Computed values

Al2TeSe4 [C2/m] by HSE06+D3 => crystal density 4.351 g/cm3, mean distance to the closest neighbouring atom 2.430 Å, lattice parameter a 13.11 Å, unit-cell edge length b 3.862 Å, c-axis lattice parameter 9.421 Å, angle between the a and c axes of the conventional cell 127.2 °
TiMoCo6 [P4/mmm], P4/mmm order with 67% unlike pairs by r2SCAN => crystal density 9.265 g/cm3, mean distance to the closest neighbouring atom 2.495 Å
elemental antimony [P6_3/mmc] by PBEsol => crystal density 7.749 g/cm3, mean distance to the closest neighbouring atom 3.260 Å, lattice parameter a 3.403 Å, c-axis lattice parameter 5.203 Å, average Sb-site bond length (12 nearest neighbors) 3.332 Å [measured: a = 3.33, c = 5.23 Å (diffraction); Sb (α, R-3m): density = 6697 kg/m³ (298 K)]
Ag3Na2KO6 [C2/m] by r2SCAN => crystal density 5.018 g/cm3, mean distance to the closest neighbouring atom 2.158 Å, lattice parameter a 8.917 Å, unit-cell edge length b 11.33 Å, c-axis lattice parameter 7.319 Å, angle between the a and c axes of the conventional cell 115.4 °
ScB4As5 [I-4] by HSE06 => crystal density 4.806 g/cm3, mean distance to the closest neighbouring atom 2.143 Å, lattice parameter a 7.848 Å, c-axis lattice parameter 5.192 Å, mean first-shell distance at the As site 2.114 Å
BaRhSi [P213], -2% biaxial strain in the (110) plane by r2SCAN => crystal density 6.172 g/cm3, mean distance to the closest neighbouring atom 2.562 Å, minimum distance from Si to its nearest neighbors 2.350 Å, longest Si–neighbour distance in the first coordination sphere 2.385 Å, εzz (z normal to the (110) plane) 2.661 %
Ga2O3 [Pbca] by r2SCAN => crystal density 6.540 g/cm3, mean distance to the closest neighbouring atom 1.924 Å, lattice parameter a 4.993 Å, unit-cell edge length b 5.225 Å, c-axis lattice parameter 14.60 Å, average Ga-site bond length (6 nearest neighbors) 2.003 Å [measured: Ga2O3 (α, corundum, R-3c): density = 6.4666 g/cm³]
Ir2Nb [Fd-3m] by r2SCAN => crystal density 16.58 g/cm3, mean distance to the closest neighbouring atom 2.714 Å, lattice parameter a 7.259 Å, average Ir-site bond length (6 nearest neighbors) 2.566 Å
SrCaPd2In4Si2 [C2] by r2SCAN => crystal density 6.386 g/cm3, mean distance to the closest neighbouring atom 2.731 Å, lattice parameter a 6.187 Å, unit-cell edge length b 11.74 Å, c-axis lattice parameter 6.135 Å, angle between the a and c axes of the conventional cell 92.39 °
BaNiBiO6 [P312] by r2SCAN => crystal density 6.012 g/cm3, mean distance to the closest neighbouring atom 1.981 Å, lattice parameter a 5.251 Å, c-axis lattice parameter 5.795 Å, average Ni-site bond length (6 nearest neighbors) 1.863 Å
SnSiO4 [Pmmm] by PBEsol => crystal density 5.750 g/cm3, mean distance to the closest neighbouring atom 1.879 Å, lattice parameter a 2.955 Å, unit-cell edge length b 6.364 Å, c-axis lattice parameter 6.474 Å, average Sn-site bond length (6 nearest neighbors) 2.002 Å
C34H24Te2 [C2/c] by r2SCAN+D3(BJ) => crystal density 1.875 g/cm3, mean distance to the closest neighbouring atom 1.168 Å, unit-cell edge length b 5.377 Å, angle between the a and c axes of the conventional cell 118.4 °, average Te-site bond length (2 nearest neighbors) 2.088 Å
double perovskite Ba2LiO6I by PBEsol => crystal density 6.212 g/cm3, mean distance to the closest neighbouring atom 2.121 Å, lattice parameter a 8.140 Å, average Li-site bond length (6 nearest neighbors) 2.174 Å
ferrous bromide [C2/m] by rVV10 (remark: not the ground state) => crystal density 4.754 g/cm3, mean distance to the closest neighbouring atom 2.631 Å, lattice parameter a 6.642 Å, unit-cell edge length b 3.715 Å, c-axis lattice parameter 6.106 Å, angle between the a and c axes of the conventional cell 90.46 ° [measured: FeBr2 (phase not stated): density = 4.636 g/cm³ (298 K, hexagonal crystals)]
In2CF2 [R-3m] by r2SCAN+D3(BJ) => crystal density 6.567 g/cm3, mean distance to the closest neighbouring atom 2.324 Å, lattice parameter a 3.432 Å, c-axis lattice parameter 20.80 Å, average In-site bond length (6 nearest neighbors) 2.324 Å
GaAl2Zn3Rh6 [Cmmm] by r2SCAN => crystal density 9.783 g/cm3, mean distance to the closest neighbouring atom 2.567 Å, lattice parameter a 4.210 Å, unit-cell edge length b 12.63 Å, c-axis lattice parameter 5.984 Å, average Rh-site bond length (8 nearest neighbors) 2.583 Å
Ca4As2HBr [R3m], R3m order with 30% unlike pairs by r2SCAN => crystal density 3.109 g/cm3, mean distance to the closest neighbouring atom 2.849 Å, lattice parameter a 4.276 Å, c-axis lattice parameter 79.14 Å
PdFeB2 [Imma], alternating spin-up and spin-down (010) planes by PBEsol => crystal density 8.567 g/cm3, mean distance to the closest neighbouring atom 1.989 Å
TaTe2 [Fmm2] by r2SCAN+D3(BJ) => crystal density 8.765 g/cm3, mean distance to the closest neighbouring atom 2.789 Å, lattice parameter a 3.696 Å, unit-cell edge length b 14.08 Å, c-axis lattice parameter 6.352 Å, average Te-site bond length (3 nearest neighbors) 2.792 Å [measured: TaTe2 (monoclinic, C2/m): density = 9.4 g/cm³ (298 K)]
Ti3V2Cr3 [Immm] by r2SCAN => crystal density 6.036 g/cm3, mean distance to the closest neighbouring atom 2.423 Å, lattice parameter a 3.016 Å, unit-cell edge length b 4.451 Å, c-axis lattice parameter 16.45 Å, average Cr-site bond length (8 nearest neighbors) 2.593 Å
Cd3ZnSeTe3 [P3m1] by PBEsol => crystal density 5.767 g/cm3, mean distance to the closest neighbouring atom 2.681 Å, lattice parameter a 4.436 Å, c-axis lattice parameter 14.60 Å, average Zn-site bond length (4 nearest neighbors) 2.671 Å
Hf5Ni4Ge [P4/mmm] by PBEsol => crystal density 12.48 g/cm3, mean distance to the closest neighbouring atom 2.716 Å, lattice parameter a 3.096 Å, c-axis lattice parameter 16.66 Å, average Ni-site bond length (8 nearest neighbors) 2.720 Å
Zn2MgTe3 [P-3m1] by r2SCAN => crystal density 6.082 g/cm3, mean distance to the closest neighbouring atom 2.894 Å, lattice parameter a 4.098 Å, c-axis lattice parameter 20.20 Å, average Te-site bond length (6 nearest neighbors) 2.904 Å
MgPtGa [I4mm] by PBEsol => crystal density 10.24 g/cm3, mean distance to the closest neighbouring atom 2.687 Å, lattice parameter a 3.314 Å, c-axis lattice parameter 8.541 Å, average Pt-site bond length (14 nearest neighbors) 2.912 Å